crystal; space group; case; theory; remark; maximum site-projected spin moment [μ_B]; strain energy per atom [meV per atom]; uniaxial stress (tension positive) [GPa]; measured
Ba2LaRuO6; R-3; -2% uniaxial strain along [11-20]; DFT (PBEsol); not the ground state; 1.664; 0.042; -0.505; unstrained Ba2LaRuO6 (P-1): ordered moment 1.96 μB (powder, for Ru, neutron diffraction)